| Formula | Symmetry | Case | Method | Remark | Result | experiment |
|---|---|---|---|---|---|---|
| cubic NbNi$_{5}$ | F$\bar{4}$3m | - | r2SCAN meta-GGA | - | energy of formation -0.18 eV per atom | - |
| Mn2Pd3Au6 | C2/m | - | DFT (PBEsol) | - | mean distance from Au to its 12 nearest neighbours 2.815 Å | - |
| YGe | Pnma | (100) surface, 3.9 Å film | DFT-LDA | doubtful: it includes the strain energy of another functional's geometry | surface energy 1.80 J/m² | - |
| CsPdCl3 | Ibam | (010) surface, 13.6 Å film | DFT (PBEsol) | - | surface energy 0.15 J/m² | - |
| monoclinic VP$_{2}$O$_{7}$ | C2/c | Fe dopant on a vanadium site, 1-in-4 replacement | HSE06 hybrid DFT | - | theoretical gap between filled and empty levels 1.724 eV; net spin moment of the cell 7 μB; largest spin moment on one atom 3.940 μB | - |
| double perovskite Ba$_{2}$CdTeO$_{6}$ | - | (110) slab, 5.9 Å thin film | HSE06 hybrid DFT | - | surface energy 0.99 J/m² | - |
| orthorhombic Ra$_{2}$AuO$_{3}$ | Immm | - | r2SCAN meta-GGA | - | density of states within about 0.2 eV of the Fermi level 0.072 states/eV per atom | - |
| monoclinic Cu$_{3}$Al$_{5}$ | C2/m | - | PET-OMat-S (machine-learned potential) | - | volume 14.3 Å³ per atom | - |
| Sr2Ta2O7 | C2/m | (110) surface, 5.6 Å film | HSE06 hybrid DFT | - | theoretical smallest direct gap 5.271 eV | bulk Sr2Ta2O7 (Cmcm): band gap = 4.6 eV |
| tetragonal CaPd$_{2}$SiP | I4mm | neutral Si-on-Pd antisite, cell size N$_{atoms}$ = 25 | HSE06 hybrid DFT | - | density of states within about 0.4 eV of the Fermi level 0.279 states/eV per atom | - |
| Rh$_{2}$B | - | thin film exposing the (001) face, thickness t ≈ 8 Å | vdW-DF3-opt2 | - | work function 5.37 eV | - |
| Hf2AlB6 | P6/mmm | - | optB88-vdW | - | density of states within about 0.2 eV of the Fermi level 0.141 states/eV per atom | - |